{"formula": "NaGeN", "sg": "P63mc", "case": "(11-20) surface", "xc": "r2SCAN", "E_vac − E_VBM [eV]": 3.15}
{"formula": "(1 1 0)-oriented bcc Cr surface", "case": "slab: large", "xc": "RPBE", "RPBE ΔE_ads(*H) [eV]": -0.74, "*CH₃ adsorption energy ΔE from RPBE [eV]": 0.10, "RPBE adsorption energy difference ΔE_H − ΔE_CH₃ [eV]": -0.84}
{"formula": "Sr₇MnSn₈F₄₈", "sg": "No. 225", "xc": "r2SCAN0", "calculated band gap E_g [eV]": 6.97}
{"formula": "Ga2S3", "sg": "R-3c", "xc": "r2SCAN+rVV10", "theoretical density [g/cm^3]": 4.35, "decomposition energy ΔE_d (compound minus competing phases) [meV atom⁻¹]": 154, "cohesion energy [eV/atom]": 3.72, "experiment": "Ga2S3 (Cc): cohesive energy 3.92 eV per atom (heats of formation); Ga2S3 (β): density 3.63 g/cm³ (300 K)"}
{"formula": "S8O", "sg": "Pca21", "case": "start: r²SCAN", "xc": "G₀W₀@r2SCAN", "smallest vertical quasi-particle gap at the G₀W₀ level with an r²SCAN reference [eV]": 4.04, "lowest direct bandgap relative to the fundamental bandgap (one-shot GW from r2SCAN) [eV]": 0.12}
{"formula": "(112̄0)-oriented Chevrel-phase SmMo₆S₈ surface", "xc": "r2SCAN", "r²SCAN adsorption energy of H [eV]": 0.01, "adsorption energy of CH₃ calculated with the r²SCAN functional [eV]": 1.03, "r2SCAN adsorption energy of H relative to that of CH₃ [eV]": -1.02}
{"formula": "(0001)-oriented Pd₁₂Cu₆Sb surface", "sg": "No. 148", "xc": "r2SCAN", "work function [eV]": 4.97}
{"formula": "CuSbSe", "sg": "No. 62", "xc": "r2SCANh", "mean atomic volume [Å³/atom]": 24.8}
{"formula": "Nb₁₀Ge₇", "sg": "No. 162", "case": "Nᵢ", "xc": "r2SCAN", "binding energy E_b of one inserted N atom [eV]": 0.66, "partial atomic volume of a single added N atom [Å3]": 2.2, "change in total magnetic moment of the cell on adding one N atom [μ_B]": 0.00}
{"formula": "TiN", "case": "compare: elements", "xc": "LDA", "band gap calculated within the local density approximation [eV]": 0.00, "experiment": "band gap 0 eV (rock-salt (B1), a metal, no gap)"}
{"formula": "BiTaO4", "sg": "Pnna", "xc": "HSE06", "calculated smallest direct band-gap energy E_g,dir [eV]": 4.57, "theoretical density [g/cm^3]": 9.04, "decomposition energy ΔE_d (compound minus competing phases) [meV atom⁻¹]": -34, "experiment": "BiTaO4 (P-1): band gap 2.77 eV (powder, UV-visible diffuse reflectance); BiTaO4 (phase not stated): density 9.149 g/cm³ (from XRD lattice parameters)"}
{"formula": "(112̄1)-oriented GdPd₂Al₃ surface", "sg": "No. 191", "xc": "r2SCAN", "surface energy [J m⁻²]": 1.56}
{"formula": "Be₃₅TcO₃₆", "sg": "No. 8", "xc": "r2SCAN", "mean atomic volume [Å³/atom]": 7.0}
{"formula": "LaPdSb₂", "sg": "No. 129", "case": "V_La⁰", "xc": "r2SCAN+rVV10", "change in total cell magnetization due to one vacancy [μ_B]": 0.00}
{"formula": "(0 1 0)-oriented K₂SnTe₃ surface", "sg": "No. 64", "xc": "r2SCAN", "surface energy [J m⁻²]": 0.20}
{"formula": "AgHg₂InSe₄", "sg": "No. 121", "xc": "r2SCAN+rVV10", "K_0 [GPa]": 51}